Computed values

compound & symmetry & system & experimental value & theory & remark & result \\
\hline
orthorhombic AgZnIn$_{2}$ & Amm2 & - & - & mBEEF & doubtful: it includes the strain energy of another functional's geometry & E$_{form}$ 0.0 eV per atom \\
cubic Zr$_{3}$N$_{4}$ & - & -1% biaxial strain parallel to (001) & - & r2SCAN & without LO-TO splitting & top zone-centre optical mode 683 cm^-1 \\
trigonal YSc$_{3}$In$_{2}$N$_{6}$ & P3m1 & - & - & HISS & - & atomic volume 12 Å³/atom \\
rhombohedral NaInO$_{2}$ & R3m & - & NaInO2 (rhombohedral delafossite, R-3m): band gap 3.9 eV (powder, diffuse reflectance spectroscopy) & HSE06 & - & calculated minimum vertical band gap 3.434 eV \\
monoclinic ScBiS$_{2}$ & C2/c & [010] axis strained uniaxially by -2.4% & - & LDA & doubtful & elastic strain energy 3.122 meV per atom \\
triclinic Li$_{6}$Br$_{2}$ICl$_{3}$ & P1 & - & - & r2SCAN & - & atomic volume 24 Å³/atom \\
Ru2CuAl3 & Cmmm & at 2.5 GPa & - & PBEsol & - & density of states N(E) averaged over approximately E$_{F}$ ± 0.2 eV 0.312 states/eV per atom \\
rhombohedral AgTaF$_{6}$ & R-3m & - & - & evGW@r²SCAN & - & calculated minimum vertical band gap 8.656 eV \\
monoclinic Na$_{4}$H$_{4}$TeS$_{3}$ & Cm & - & - & r²SCAN+D3(BJ) & - & average electron effective mass 0.27 m0 \\
1T-TaSe$_{2}$ & P-3m1 & [1-100] axis strained uniaxially by +1% & - & PBEsol & - & density of states N(E) averaged over approximately E$_{F}$ ± 0.2 eV 0.540 states/eV per atom; mean Fermi velocity ⟨v$_{F}$⟩ 5.064 10⁵ m/s \\
hexagonal Hf$_{2}$S & P6$_{3}$/mmc & +0.75% biaxial strain parallel to (0001) & - & HSE06 & without LO-TO splitting & top zone-centre optical mode 323 cm^-1 \\
Ba4MgSe5 & R-3m & - & - & SevenNet-l3i5 (machine-learned potential) & - & bulk elastic modulus 37 GPa \\